DFT results

Sr2Fe3O5 [Cmmm], spins alternating (001) planes / HSE06 / maximum local spin moment: 3.691 μ_B
CuFeBr₂I₂ [No. 1], biaxial ε_∥ = +2%, (001) plane / r2SCAN / maximum local spin moment: 3.729 μ_B / energy relative to the unstrained structure: 0.651 meV per atom / half-trace of the in-plane stress tensor (compression negative): 0.145 GPa
CsVAs₂O₇ [No. 5], under biaxial strain of +4.5% in the (010) plane, other dimensions fixed / LAK / maximum local spin moment: 1.867 μ_B
CoSb2O6 [P-31m] / LDA / maximum local spin moment: 2.526 μ_B [lab value: CoSb2O6 (P42/mnm): ordered moment 3.3 μB (powder, for Co, neutron diffraction)]
Sr₂CoGe₆ [No. 12] / PBE / maximum local spin moment: 0.000 μ_B
ZrTa₂TiO₈ [No. 10], at a pressure of 7.5 GPa / HSE06 / maximum local spin moment: 0.899 μ_B
HfCrRuAl [F-43m], +0.8% biaxial strain in the (111) plane / HSE06 / maximum local spin moment: 3.405 μ_B
NaAg₃VTe₄ [No. 215] / sX-LDA / maximum local spin moment: 2.298 μ_B
cubic FeF₃ [No. 221], spin spiral with a rotation angle of 90° / HSE06 / maximum local spin moment: 4.157 μ_B / energy difference E − E(ferromagnetic start): -27.04 meV per Fe atom [lab value: FeF3 (Fd-3m): ordered moment 3.32 μB (for Fe, by neutron scattering)]
Sr2CuNiO3Se [P4/nmm] / HSE03 / maximum local spin moment: 1.260 μ_B
NaMnO₂ [No. 13], uniaxially strained by -1.5% along [001] / HSE06 / maximum local spin moment: 3.711 μ_B [lab value: unstrained NaMnO2 (C2/m): ordered moment 2.92 μB (for Mn, neutron powder diffraction)]
Pb₂FeTaO₆ [No. 123] / r²SCAN+SOC (remark: not the ground state; doubtful: the k-mesh, or the interpolation on it, may be too coarse) / maximum local spin moment: 4.104 μ_B [lab value: Pb2FeTaO6 (alloy, R3m): ordered moment 3.08 μB (for Fe, 10 K, neutron powder diffraction)]